{"formula": "orthorhombic O2 Pb1 Sn1", "sg": "#74", "xc": "DFT (LDA)", "theoretical bandgap [eV]": 0.55}
{"formula": "BAl5N6", "sg": "P1", "xc": "PBE0", "theoretical bandgap [eV]": 5.63}
{"formula": "Cu1 Zr2", "case": "(001)-oriented slab, ≈11 Å thick, Zr → Ti substitution at the outermost Zr sites", "xc": "DFT (r2SCAN)", "theoretical bandgap [eV]": 0.00}
{"formula": "GaP (gallium monophosphide)", "xc": "PBE0", "theoretical bandgap [eV]": 3.05, "observed": "band gap = 2.2 eV (surface-barrier photoresponse)"}
{"formula": "Al3PSb2", "sg": "Cm", "xc": "DFT (r2SCAN)", "theoretical bandgap [eV]": 1.01}
{"formula": "Mg2SO", "sg": "P4/mmm", "case": "(110) surface, 14.6 Å film", "xc": "PBE0@PBE", "theoretical bandgap [eV]": 5.19}
{"formula": "tetragonal Al3 Ru2(001) surface", "sg": "#139", "case": "film thickness 7.2 Å", "xc": "DFT-PBE", "theoretical bandgap [eV]": 0.00}
{"formula": "rhombohedral Ga1 In1 O6 Sc2", "sg": "#146", "xc": "HSE06+D3(BJ)-ATM", "theoretical bandgap [eV]": 4.92}
{"formula": "orthorhombic B1 C2 P1(110) surface", "sg": "#17", "case": "film thickness 11.4 Å", "xc": "HSE06@PBE", "theoretical bandgap [eV]": 0.79}
{"formula": "InAl4", "sg": "I4/mmm", "case": "(110) surface, 4.2 Å film", "xc": "DFT-PBEsol", "theoretical bandgap [eV]": 0.00}
{"formula": "Hf3ZrSe5S3", "case": "sheet", "xc": "DFT-PBEsol", "theoretical bandgap [eV]": 0.58}
{"formula": "monoclinic Ge5 Pb1", "sg": "#12", "xc": "r2SCAN+D3(BJ)", "theoretical bandgap [eV]": 0.00}
{"formula": "GeSb2Te4", "sg": "R3m", "xc": "hybrid DFT (HSE06)", "theoretical bandgap [eV]": 0.37}
{"formula": "cubic As1 B4 Sb3", "sg": "#215", "xc": "DFT-PBEsol", "theoretical bandgap [eV]": 0.73}
{"formula": "Ag", "case": "(0001) film, about 7 Å thick, with Ni for the outermost Ag", "xc": "DFT-PBE", "theoretical bandgap [eV]": 0.00}
{"formula": "η2-AlCu(100) surface", "case": "film thickness 18.7 Å", "xc": "DFT (r2SCAN)", "theoretical bandgap [eV]": 0.00, "observed": "bulk AlCu (C2/m): band gap = 0 eV (metallic, no gap)"}
{"formula": "orthorhombic Pt3 Si2", "sg": "#63", "xc": "DFT-PBE", "theoretical bandgap [eV]": 0.00}
{"formula": "triclinic Hf1 N8 Pb1 Si4", "sg": "#1", "xc": "DFT-PBE", "theoretical bandgap [eV]": 0.92}
{"formula": "D019 Ni3Sn(0001) surface", "case": "film thickness 8.4 Å", "xc": "RPBE", "theoretical bandgap [eV]": 0.00, "observed": "bulk Ni3Sn (P63/mmc): band gap = 0 eV (a metal, no gap)"}
{"formula": "tetragonal SnF4 (stannic fluoride)", "sg": "#139", "case": "nanosheet, 2 monolayers", "xc": "r2SCAN+D3(BJ)", "theoretical bandgap [eV]": 4.71}
{"formula": "orthorhombic Cs2 F1 N1", "sg": "#44", "xc": "DFT-PBE", "theoretical bandgap [eV]": 0.00}
{"formula": "CrBr3", "sg": "R-3", "xc": "hybrid DFT (HSE06)", "theoretical bandgap [eV]": 2.89, "observed": "optical gap = 1.68 eV (4.2 K, optical absorption)"}
{"formula": "PdAu2AgCu2Sn2", "sg": "Pm", "xc": "DFT-PBE", "theoretical bandgap [eV]": 0.00}
{"formula": "stishovite (silicon(IV) oxide)", "case": "(110) facet, film thickness 14.8 Å", "xc": "HSE06@PBE", "theoretical bandgap [eV]": 5.86, "observed": "bulk SiO2 (P42/mnm): optical gap = 8.75 eV (single crystal, 290 K, optical absorption threshold)"}
{"formula": "orthorhombic Ge1 O4 Sn1(100) surface", "sg": "#31", "case": "film thickness 4.6 Å", "xc": "DFT-PBE", "remark": "doubtful: the gap is so narrow that the bands may be crossed or inverted", "theoretical bandgap [eV]": 0.13}
{"formula": "Na2Te", "sg": "Fm-3m", "case": "(110) surface, 10.4 Å film", "xc": "HSE06@PBE", "theoretical bandgap [eV]": 2.80}
{"formula": "double perovskite Ba2ZnMoO6", "xc": "DFT (r2SCAN)", "theoretical bandgap [eV]": 2.58}
{"formula": "orthorhombic In2 N1 P1", "sg": "#26", "xc": "PBE+D3(BJ)", "theoretical bandgap [eV]": 0.00}
{"formula": "SrPbHfTiO6", "sg": "Pmmm", "xc": "DFT-PBEsol", "theoretical bandgap [eV]": 2.28}
{"formula": "hexagonal Fe3 Sn1(0001) surface", "sg": "#194", "case": "film thickness 8.5 Å", "xc": "DFT-PBE", "theoretical bandgap [eV]": 0.00}
{"formula": "orthorhombic La1 Ni2 Si2", "sg": "#69", "xc": "LAK", "theoretical bandgap [eV]": 0.00}
{"formula": "GaSb (gallium(III) antimonide)", "case": "(110) facet, film thickness 10.8 Å", "xc": "DFT-PBE", "theoretical bandgap [eV]": 0.47, "observed": "bulk GaSb (zincblende, F-43m): band gap = 0.75 eV (300 K)"}